## monoclinic NiRuSi₂ (space group P2₁, #4)
MACE-MPA-0+D3(BJ) (machine-learned potential) results
frequency of the lowest Γ-point optical mode (negative values denote imaginary frequencies): 130.2 cm⁻¹

## orthorhombic AlCaLiP₂ (space group Pmmm, #47), (001) biaxial strain, ε = -2.25%
LDA results
electronic DOS in a window of about ±0.2 eV centered on the Fermi energy: 0.488 states/eV per atom
average in-plane stress (tensile positive): -0.553 GPa

## trigonal CdHgS₃Zn (space group P3m1, #156), +2.25% shear, axes [1-100] and [11-20]
PBEsol results
avg. NN distance rNN: 2.422 Å
minimum distance from Cd to its nearest neighbors: 2.494 Å
distance from Cd to its farthest first-shell neighbor: 2.497 Å

## trigonal ordered In₀.₅Al₀.₅N (space group P3m1, #156), under uniaxial strain of +0.5% in the [0001] direction
MACE-MPA-0 (machine-learned potential) results
total energy per atom referenced to zero strain: 0.312 meV per atom
tension-positive uniaxial stress: 1.499 GPa

## tetragonal CsO₂, (001) biaxial strain, ε = -2%
r2SCAN results
volume: 22.2 A^3/atom
measured: unstrained CsO2 (I4/mmm): volume = 24.55 Å³/atom (diffraction)

## orthorhombic ordered ZnSe₀.₇₅Te₀.₂₅ (space group Pmm2, #25)
Stillinger-Weber (force field) results
K0: 73 GPa

## PbSe₂Zn, two-dimensional structure
GLLB-SC results
computed minimum direct energy gap: 2.175 eV

## trigonal MoS₂Se₂Ti (space group P3m1, #156)
PBE+D3(BJ) results
formation enthalpy: -0.98 eV per atom

## orthorhombic SiV (space group Cmmm, #65)
PET-OMat-S (machine-learned potential) results
volume: 13.0 A^3/atom

## tetragonal BiCe₂O₂ (space group I4/mmm, #139)
revPBE results
computed band-gap energy: 0.00 eV

## GeBi2Se2Te2 (space group I-4m2)
PET-MAD-S 1.6 (machine-learned potential) results
formation enthalpy: -0.12 eV per atom

## tetragonal GaNa₂ (space group I4/mcm, #140), constrained to the Na₂Au lattice
r2SCAN results
remark: doubtful
electronic DOS in a window of about ±0.2 eV centered on the Fermi energy: 0.405 states/eV per atom

## monoclinic As₂LiNaSe₄ (space group Cm, #8), under uniaxial strain of -2% in the [010] direction
PBEsol results
remark: doubtful
directionally averaged hole effective mass (harmonic mean): 0.127 m_e

## orthorhombic O₂SZn₃ (space group Imm2, #44), under 3 GPa pressure
HSE06@PBE results
computed band-gap energy: 1.67 eV

## C54 Si₂Ti (space group Fddd, #70), under uniaxial strain of -1.5% in the [100] direction
PBE results
a: 4.737 Å
b: 8.272 Å
lattice parameter c: 8.611 Å
crystal density: 4.096 g cm⁻³
avg. NN distance rNN: 2.543 Å
minimum distance from Ti to its nearest neighbors: 2.561 Å
measured: Si2Ti (Fddd): a = 4.8, b = 8.268, c = 8.552 Å (diffraction, on the paper's own axes); unstrained Si2Ti (Fddd): density = 4.1 g/cm³

## tetragonal H₂O (space group P4₂nm, #102)
r2SCAN+D3(BJ) results
remark: doubtful
a: 3.349 Å

## orthorhombic BiClO (space group Pnma, #62)
PBE+D3(BJ) results
volume: 19.4 A^3/atom
measured: BiClO (P4/nmm): volume = 18.52 Å³/atom (diffraction)

## rhombohedral MgPb₆Se₇ (space group R-3m, #166)
MACE-MPA-0 (machine-learned potential) results
remark: without LO-TO splitting
ω_max(Γ): 229 cm⁻¹

## cubic AuZn (space group Fd-3m, #227)
r2SCAN results
volume: 16.1 A^3/atom
measured: AuZn (Pm-3m): volume = 15.48 Å³/atom (diffraction)

## hexagonal O₃W (space group P6/mmm, #191)
r2SCAN results
volume: 14.9 A^3/atom
measured: volume = 14.99 Å³/atom (diffraction)

## trigonal AuCoCu (space group P3m1, #156)
EAM (force field) results
volume: 13.6 A^3/atom

## colquiriite-type CaCrF₆Li, ferromagnetic order
PBE results
maximum local spin moment: 2.702 Bohr magnetons

## rhombohedral AlGaO₃ (space group R32, #155)
LDA results
remark: doubtful: it includes the strain energy of another functional's geometry
formation enthalpy: -2.74 eV per atom

## hexagonal C₂SiZr (space group P6₃mc, #186)
PBE results
a: 3.374 Å
lattice parameter c: 10.93 Å
crystal density: 4.417 g cm⁻³
avg. NN distance rNN: 1.962 Å

## tetragonal CGe₂O₂ (space group I-4m2, #119)
HSE06@PBE results
computed minimum direct energy gap: 2.686 eV

## cubic HfO₆PbSnZr (space group F-43m, #216)
PBEsol results
volume: 14.0 A^3/atom

## orthorhombic ordered MoS₁.₅Se₀.₅ (space group Pmn2₁, #31)
PBE+D3(BJ) results
computed band-gap energy: 0.75 eV
measured: MoS1.5Se0.5 (alloy, P63/mmc): optical gap = 1.79 eV (1 layer, photoluminescence)

## Nb (space group Im-3m)
PBEsol results
crystal density: 8.852 g cm⁻³
avg. NN distance rNN: 2.829 Å
a: 3.267 Å
mean distance between the niobium site and the 8 closest atoms: 2.829 Å
measured: density = 8.57 g/cm³ (cubic, 298 K), a = 3.301 Å (bcc, 298 K)

## cubic Al₃Co₃Si₄ (space group Im-3m, #229)
PBE results
total magnetic moment per atom: 0.00 μ_B/atom

## monoclinic NiSbTe₄ (space group P2/m, #10), (010) biaxial strain, ε = +0.8%
PBE+D3(BJ) results
a: 5.300 Å
b: 3.971 Å
lattice parameter c: 7.466 Å
crystal density: 7.309 g cm⁻³
avg. NN distance rNN: 2.699 Å
minimum distance from Sb to its nearest neighbors: 3.016 Å

## MgZnCo4O8 (space group F-43m)
PBEsol results
formation enthalpy: -1.42 eV per atom

## hexagonal CuMgO₂ (space group P-6m2, #187)
PBE results
volume: 11.2 A^3/atom